Calculated properties

tetragonal lithium boronitride in I41/amd, no. 141, O_N, site fraction 1/8 by DFT-PBEsol (remark: doubtful) → net spin magnetic moment per cell 0.970 μ_B
SiO2 in P1, B substituting for Si (site 2 of 4), 1 in 8 by DFT-PBEsol → substitutional energy 4.31 eV
In4Te3S in Pm by HSE06+D3(BJ) → calculated energy gap 0.69 eV
ordered YCI0.5Br0.5, neutral Br_I in a sheet, calculated in a cell of 24 atoms by DFT-PBE → D(E) averaged from about 0.4 eV below to about 0.4 eV above EF 0.271 states/eV per atom
In2GaSe3 in P1, sheet, 1 layer by r2SCAN+D3(BJ) → ΔHf -0.61 eV atom⁻¹
orthorhombic AlInScY2N5 in Imm2, no. 44 by DFT-r2SCAN → electron band mass 0.37 mₑ
wurtzite cadmium(II) telluride, (11-20) surface plane, slab thickness = 9.2 Å by HSE03 → calculated energy gap 2.30 eV [measured: CdTe (P63mc): band gap = 1.47 eV (film, UV-Vis absorption)]
trigonal InBPAs in P3m1, no. 156, (11-20) surface plane, slab thickness = 7.4 Å by PBEsol+D3(BJ) (remark: doubtful: it includes the strain energy of another functional's geometry) → surface energy γ 0.62 J m⁻²
rhombohedral AlFeLa2O6 in R-3, no. 148, neutral Vac_Al, calculated in a cell of 40 atoms by DFT-PBEsol → mean outward relaxation of the nearest neighbours around the defect 0.095 Å, greatest distance moved by any host atom 0.140 Å
marcasite-type iron diselenide, (010) surface plane, slab thickness = 14.5 Å by DFT-PBE (remark: doubtful) → CBM depth below vacuum 4.88 eV
BiTa2Ge2Sb in P4mm by DFT-PBE → D(E) averaged from about 0.4 eV below to about 0.4 eV above EF 0.300 states/eV per atom
wurtzite cadmium monosulfide in P63mc, no. 186, neutral Vac_S, cadmium-rich, 36 atoms/cell by DFT-r2SCAN → ΔEf 1.51 eV
trigonal Al2Zn in P-3m1, no. 164, neutral C_i, calculated in a cell of 24 atoms by DFT-PBE → D(E) averaged from about 0.4 eV below to about 0.4 eV above EF 0.323 states/eV per atom
tetragonal ordered In0.5Al0.5Sb in P-4m2, no. 115, Ni_Al, -2.25% biaxial strain in the (001) plane, 1/8 doping by DFT-PBEsol → substitutional energy 0.88 eV
monoclinic PtSnS4 in P2/m, no. 10 by PBE+D3(BJ) → lowest Γ-point phonon frequency excluding acoustic modes (imaginary reported as negative) 101.0 1/cm
MoSeTe in P3m1, sheet, 2 layers by GLLB-SC → calculated Eg (direct) 1.606 eV
trigonal Ni2Pd in P-3m1, no. 164 by MACE-MPA-0 (machine-learned potential) → cell volume per atom 12.6 Å³ per atom
monoclinic Al3InNAs3 in Cm, no. 8, neutral In_As (site 1 of 2), calculated in a cell of 32 atoms by DFT-HSE06 → calculated maximum bandgap in the neighbourhood of the Fermi energy 0.550 eV, calculated occupied-unoccupied gap 0.550 eV, net spin magnetic moment per cell 0.006 μ_B, maximum site-projected spin moment 0.000 μ_B
trigonal Ag6Sc3Na3As4P2 in P321, no. 150, neutral Vac_P, 36-atom supercell, elemental reference states by DFT (LDA) (remark: doubtful: it includes the strain energy of another functional's geometry) → ΔEf 3.16 eV
hexagonal WSSe in P-6m2, no. 187, vanadium-for-W substitution (next to 6 S), site fraction 1/8 by PBE+D3(BJ) → cell parameter a 3.221 Å, c lattice constant 12.29 Å, mean dopant-site bond length (CN = 6) 2.369 Å, volume change per atom -0.991 %
orthorhombic Al6AsP2Sb3 in Pmm2, no. 25 by DFT-HSE06 → calculated energy gap 1.01 eV
cubic PbInPtNa in F-43m, no. 216, (110) surface plane, slab thickness = 7.3 Å by DFT-PBEsol → surface energy γ 0.34 J m⁻²
tetragonal Heusler Rh2FeSb, (100) surface plane, slab thickness = 8.1 Å by revPBE (remark: doubtful: it includes the strain energy of another functional's geometry) → surface energy γ 1.26 J m⁻²
tetragonal VTiC2 in P4/mmm, no. 123 by DFT (LDA) → D(E) averaged from about 0.2 eV below to about 0.2 eV above EF 0.418 states/eV per atom, average Fermi velocity 4.370 10⁵ m/s